First-principles data

Crystal & Symmetry & Case & Functional & Remark & net spin moment [μB/atom] & expt. \\
\hline
Mn$_{3}$Ni$_{2}$ & P4/mmm, no. 123 & - & r2SCAN meta-GGA & - & 2.6 & - \\
AsCuMn & P4/nmm, no. 129 & under biaxial strain of -2% in the (001) plane & HSE06 hybrid DFT & not the ground state; doubtful: it relaxed to a cell whose proportions differ from the given one's by over 8% & 1.6 & - \\
FeO2 & P42nm & +1.6% uniaxial strain along [100] & WC & - & 0.0 & - \\
Ba$_{2}$CrNbO$_{2}$S$_{4}$ & I4/mmm, no. 139 & - & r2SCAN+SOC & not the ground state & 0.3 & - \\
O$_{4}$RuTa & Cmmm, no. 65 & - & HSE06 hybrid DFT & - & 0.2 & - \\
Cu$_{2}$MnSe$_{4}$Si & Fmm2, no. 42 & - & DFT (PBEsol) & - & 0.0 & - \\
AgTbTe$_{2}$ & P-42$_{1}$m, no. 113 & - & r2SCAN meta-GGA & - & 0.0 & - \\
Co$_{2}$GaTa & I4/mmm, no. 139 & - & r2SCAN meta-GGA & - & 0.5 & - \\
B$_{2}$Mn & P6$_{3}$/mmc, no. 194 & - & OFR2 & - & 0.3 & B2Mn (P6/mmm): saturation moment per atom 0.19 μB (per Mn atom, corrected for Mn3B4 impurity) \\
Ba$_{2}$O$_{6}$RuSc & Fm-3m, no. 225 & - & HSE06 hybrid DFT & not the ground state & 0.3 & - \\
BaIrPdO6 & P312 & -0.8% biaxial strain in the (0001) plane & LAK & - & 0.3 & - \\
C$_{2}$Co$_{2}$LuY & Fmmm, no. 69 & - & HSE06 hybrid DFT & - & 0.7 & - \\
CoNiF2Br2 & Pm & - & HISS & - & 0.8 & - \\
GdCu2In & Fm-3m & - & r2SCAN+SOC & - & 1.8 & - \\
MnNNi$_{2}$Pt & P4/mmm, no. 123 & - & rev-vdW-DF2+SOC & - & 0.0 & - \\
MnAl3 & Pm-3m & at 12 GPa & HISS & - & 1.0 & - \\
CuMgO4Zn2 & Pmm2, no. 25 & - & rVV10+SOC & - & 0.1 & - \\
VZr$_{2}$ & P6/mmm, no. 191 & - & r2SCAN+SOC & - & 0.4 & - \\
BCo$_{2}$ & C2/m, no. 12 & - & r2SCAN+rVV10 & - & 0.8 & BCo2 (I4/mcm): saturation moment per atom 0.507 μB (printed per 3d atom) \\
Cu$_{4}$MnSe$_{4}$ & I-42m, no. 121 & pressurized to 16 GPa & r2SCAN meta-GGA & - & 0.4 & - \\
Cl$_{2}$CoF$_{4}$Sn & P-1, no. 2 & - & r2SCAN meta-GGA & doubtful: it relaxed to a cell whose proportions differ from the given one's by over 8% & 0.4 & - \\
Co$_{3}$PtSc$_{2}$ & R-3m, no. 166 & - & DFT (PBEsol) & - & 0.4 & - \\
Cu3Au-type Pt$_{3}$V & - & - & WC & - & 0.3 & saturation moment per atom 0.0253 μB (Cu3Au type, atomically ordered) \\
CoFe$_{2}$ & Fd-3m, no. 227 & - & PBEsol+SOC & - & 1.8 & - \\
CCrFe$_{2}$Sn & P4/mmm, no. 123 & -3% uniaxial deformation along [001] & DFT (PBEsol) & - & 0.7 & - \\
Ga$_{2}$MnNi$_{3}$ & P-3m1, no. 164 & under biaxial strain of +0.75% in the (0001) plane & HSE06 hybrid DFT & - & 1.0 & - \\
MnCo2Al & Fm-3m & +2.4% biaxial strain in the (111) plane & DFT-LDA & - & 1.0 & unstrained MnCo2Al (Fm-3m): saturation moment per atom 1 μB \\
TiIrCo4 & F-43m & - & r2SCAN meta-GGA & doubtful & 1.2 & - \\
L12 MnPt$_{3}$ & Pm-3m, no. 221 & biaxially strained by +1.6% in the (110) plane, cell otherwise fixed & HLE17 & - & 1.3 & unstrained MnPt3 (Pm-3m): saturation moment per atom 1.01 μB \\
Fe$_{2}$Ni$_{3}$ & I4/mmm, no. 139 & - & r2SCAN meta-GGA & - & 1.5 & Fe0.4Ni0.6 (alloy, Fm-3m): saturation moment per atom 1.5 μB (magnetisation) \\
FeMnRu$_{4}$Zr$_{2}$ & I4/mmm, no. 139 & - & r2SCAN+rVV10 & - & 1.0 & - \\
RuFrF$_{6}$ & R$\bar{3}$ & - & SCAN+rVV10 & doubtful & 0.4 & - \\